Calculated properties

At the MEAM (force field) level, MnFeCo6 (space group P4/mmm) (+1.2% biaxial strain in the (100) plane) shows a mean atomic volume of 11 Å³/atom.

At the SevenNet-0 (machine-learned potential) level, AlO₆ScY₂ (space group No. 187) shows an elastic tensor component C44 of 89.51 GPa, a Voigt-Reuss-Hill Poisson ratio ν_VRH of 0.318, a polycrystalline P-wave velocity of 7.486 km s⁻¹, a v_t (polycrystal) of 3.866 km s⁻¹ and a θ_D from elastic constants of 548.0 K.

At the GW (G₀W₀@PBE) level, fluorite F₂Mg shows a calculated min. direct gap of 10.82 eV. Experiment gives F2Mg (P42/mnm) an optical gap of 11.8 eV (single crystal, approximate one-photon absorption edge).

At the DFT (PBEsol) level, Hf2ZrNbO8 (space group Pmm2) shows a crystal density of 8.599 g/cm3, a nearest-neighbor distance averaged over all atoms of 2.058 Å, a lattice parameter along the a axis of 3.559 Å, a cell parameter along the b axis of 3.559 Å, a c-axis length of 10.20 Å and an average Nb-site bond length (4 nearest neighbors) of 2.040 Å.

According to DFT (PBE), InSSeTl (space group No. 123) (at 1 gigapascals) has a mean atomic volume of 25 Å³/atom.

At the r2SCAN meta-GGA level, Pd₃Pt₂RuSi₃ (space group No. 6) (under uniaxial strain of -1.5% in the [100] direction) shows a mean atomic volume of 14 Å³/atom.

At the DFT (PBEsol) level, wurtzite AlSb (+1% isotropic strain within the (112̄0) plane) (remark: doubtful) shows a static relative permittivity of 13. Experimentally, unstrained AlSb (F-43m) has a static permittivity of 11 (300 K).

At the DFT (PBE) level, ordered MgZr₀.₅Ti₀.₅S₃ (space group No. 146) (under uniaxial strain of -1% in the [112̄0] direction) shows a strain energy E_s of 0.564 meV per atom and a longitudinal stress in uniaxial tension (+) or compression (−) of -0.883 GPa.

At the PBE0@PBE level, MgO₃Zn₂ (space group No. 156) (+2.25% isotropic strain within the (0001) plane) shows a calculated band gap of 3.6 eV. Measurements on MgO3Zn2 (alloy, P63mc) find a band gap of 3.99 eV (film, optical transmission).

According to PBE+U, CaCrCuF₆ (space group No. 163) has a lattice parameter along the a axis of 5.453 Å and a c-axis length of 9.700 Å.

At the r2SCAN meta-GGA level, Ag2NiV2F14 (space group C2/m) shows a largest atomic spin magnetic moment of 1.760 μ_B.

At the HSE06@PBE level, Ge₂InO₆Ta (space group No. 123) shows a calculated band gap of 2.1 eV.

According to r2SCAN meta-GGA, N₂Sr (space group No. 139) has a mean atomic volume of 15 Å³/atom.

According to DFT (PBE), BiFe₂LaO₆ (space group No. 146) (+1% isotropic strain within the (0001) plane) has an out-of-plane strain normal to (0001) of -0.808 %.

At the rigid-ion Morse (force field) level, NiZrO3 (space group R-3) shows a modulus of rigidity (Hill average) of 64.77 GPa, a modulus of elasticity (Hill average) of 171.4 GPa, a Voigt-Reuss-Hill Poisson ratio ν_VRH of 0.323, a polycrystalline P-wave velocity of 6.659 km s⁻¹, a v_t (polycrystal) of 3.403 km s⁻¹ and a θ_D from elastic constants of 499.2 K.

At the MACE-MPA-0+D3(BJ) (machine-learned potential) level, ordered In₀.₆Al₀.₄As (space group No. 8) (remark: without LO-TO splitting) shows a highest Γ-point phonon frequency of 350 1/cm.